DFT results

WC-type VN (P-6m2) | PBE | mean atomic volume: 8.6 Å3/atom; vs experiment: VN (Fm-3m): volume 8.79 Å³/atom (diffraction)
In2TeSe (P3m1) | rev-vdW-DF2 | mean atomic volume: 32.9 Å3/atom
Bi2Sb2SeTe5 (Pm) | PBE+D3(BJ) | mean atomic volume: 31.8 Å3/atom
ScIn3O6 (R32) | MACE-MPA-0 (machine-learned potential) | mean atomic volume: 12.9 Å3/atom
Ga2Al3AsSb4 (Cm) | PET-OMAD-S (machine-learned potential) | mean atomic volume: 27.6 Å3/atom
Cu4OS (P-43m) | MACE-MPA-0 (machine-learned potential) | mean atomic volume: 16.5 Å3/atom
SnZn2GeN4 (Pc) | PBE+D3(BJ) | mean atomic volume: 12.7 Å3/atom
Y2ScAlO6 (P-6m2) | PBEsol | mean atomic volume: 12.5 Å3/atom
Ir2ZnSi2 (P-3m1) | PBE | mean atomic volume: 15.2 Å3/atom
Al2GaInO6 (R3) | PBEsol | mean atomic volume: 9.8 Å3/atom
beta-iron monoboride (Pnma) | SevenNet-l3i5 (machine-learned potential) | mean atomic volume: 8.0 Å3/atom; vs experiment: volume 8.23 Å³/atom (300 K, diffraction)
MgKAs (P4/nmm) | PET-OMat-S+D3(BJ) (machine-learned potential) | mean atomic volume: 25.9 Å3/atom
In3Al3P5As (P1) | PET-OMAD-S (machine-learned potential) | mean atomic volume: 23.2 Å3/atom
WTeMoO9 (Amm2) | PBE | mean atomic volume: 13.9 Å3/atom
In4SbPAs2 (Pm) | PBEsol | mean atomic volume: 29.1 Å3/atom
BiSnSbTe4 (R3m) | rev-vdW-DF2 | mean atomic volume: 33.4 Å3/atom
Cu2Co (P-3m1) | PBE | mean atomic volume: 11.6 Å3/atom
magnesium oxide | PET-OMat-S (machine-learned potential) | mean atomic volume: 9.6 Å3/atom; vs experiment: volume 9.35 Å³/atom (300 K, diffraction)
SnGeO4 (Cmmm) | PBEsol | mean atomic volume: 10.8 Å3/atom
chalcopyrite copper aluminum diselenide (I-42d) | PET-OMat-S (machine-learned potential) | mean atomic volume: 22.2 Å3/atom; vs experiment: volume 21.54 Å³/atom (diffraction)
SnGe2O6 (C2/c) | r2SCAN | mean atomic volume: 13.3 Å3/atom
Bi8O8Te3Se (C2/m) | SevenNet-l3i5 (machine-learned potential) | mean atomic volume: 20.4 Å3/atom
AlV (P4/mmm) | PBE | mean atomic volume: 14.4 Å3/atom
SnTiHf2S8 (P2/m) | PBE+D3(BJ) | mean atomic volume: 21.1 Å3/atom
cadmium diarsenide (I4_122) | PBEsol | mean atomic volume: 24.6 Å3/atom
vanadium-gallium (Cmmm) | PW91 | mean atomic volume: 14.0 Å3/atom
P-gold(I) bromide | rev-vdW-DF2 | mean atomic volume: 27.5 Å3/atom; vs experiment: volume 28.02 Å³/atom (diffraction)
B-type yttrium oxide | PET-OMAD-S (machine-learned potential) | mean atomic volume: 13.5 Å3/atom; vs experiment: Y2O3 (Ia-3): volume 14.89 Å³/atom (diffraction)
CuSrSb (P6_3/mmc) | MACE-MPA-0 (machine-learned potential) | mean atomic volume: 26.3 Å3/atom
KLiNb2O6 (R3) | PBEsol | mean atomic volume: 12.4 Å3/atom
CoTiGe (P31m) | PBEsol | mean atomic volume: 13.3 Å3/atom
NbTaTe5Se3 (P1) | PBEsol | mean atomic volume: 26.2 Å3/atom